DFT (PBEsol) predicts that the manganese selenide MnSe in #166 (+2% equibiaxial strain in (112̄0), other strain components zero) has a hole mass (harmonic mean over directions) of 0.200 m_e, a highest zone-centre vibration of the computed cell of 165.4 cm⁻¹, a largest spin moment on one atom of 4.120 μB, an energy relative to the unstrained cell of 7.759 meV/atom and a mean in-plane stress, positive in tension of 3.208 GPa.

DFT (PBEsol) predicts that the titanium tantalum cobalt silicide TiTaCo₂Si₂ in #11 (remark: doubtful: it includes the strain energy of another functional's geometry) has an energy of formation of -0.8 eV per atom.

hybrid DFT (HSE06) gives S in P3121 a theoretical smallest direct gap of 3.600 eV.

PET-OMat-S (machine-learned potential) predicts that the zirconium titanium hafnium silicide Zr₂Ti₂Hf₃Si₅ in #5 (remark: without LO-TO splitting) has a top optical phonon of 336 cm⁻¹.

As measured, unstrained HfSe2 (1T, P-3m1) has a = 3.76 Å (single crystal, 20 K, electron diffraction in EELS spectrometer). As measured, unstrained HfSe2 (P-3m1) has a density of 7.46 g/cm³. PBE+D3(BJ) gives 1T-HfSe₂ (under biaxial strain of -1.5% in the (0001) plane) a lattice constant a of 3.660 Å, a lattice constant c of 6.100 Å, a density of 7.894 g/cm³, a mean distance to the nearest neighbour of 2.658 Å, a shortest distance from Se to its first shell of neighbours of 2.658 Å and a longest distance from Se to its first shell of neighbours of 2.658 Å.

HSE06@PBE predicts that 3R-MoSSe in R3m (+1% uniaxial strain along [11-20]) has a theoretical smallest direct gap of 2.111 eV.

PBE+D3(BJ) gives Sn4C3Ge in P-4m2 an energy of formation of 0.8 eV per atom.

PBE+D3(BJ) gives PbSrPI in #25 (at the lattice parameters of SrPbAsI) a mean distance to the nearest neighbour of 2.911 Å and a mean distance from the P site to its 4 nearest neighbours of 2.849 Å.